Task: estimate the DFT (r2SCAN) result for monoclinic PbHgMo₄ (No. 12).
Answer: calculated Eg 0.0 eV

Q: What does DFT (LDA) give for orthorhombic GeSi₂O₆ (No. 21) (+1.6% uniaxial strain along [100], other dimensions held)?
A: The calculated Eg is 4.1 eV.

Task: estimate the HSE06@PBE result for hexagonal MoSeS (No. 187).
Answer: calculated Eg 0.9 eV
Experiment gives MoSeS (P3m1) an optical gap of 1.78 eV (film, 1 layer, 0 K, photoluminescence of the neutral exciton).

Q: What does hybrid DFT (HSE06) give for marcasite-type FeSe2 (Pnnm) (+2.4% uniaxial strain along [010], other dimensions held) (remark: doubtful: the k-points may have missed a band edge, or a crossing of bands)?
A: The calculated Eg is 1.6 eV.
As measured, unstrained FeSe2 (Pnnm) has a band gap of 0.9 eV.

Task: estimate the PBE0 result for monoclinic ScAuI₄ (No. 12).
Answer: calculated Eg 1.9 eV

Q: What does DFT (PBEsol) give for orthorhombic GeHf₂C₂Sn (No. 44)?
A: The calculated Eg is 0.0 eV.

Task: estimate the DFT (r2SCAN) result for ZrV2SSe5 (P3m1) (-3.6% biaxial strain in the (0001) plane).
Answer: calculated Eg 0.0 eV

Task: estimate the rSCAN result for hexagonal ordered W₀.₅Mo₀.₅N (No. 187) (-2% biaxial strain in the (0001) plane).
Answer: calculated Eg 0.0 eV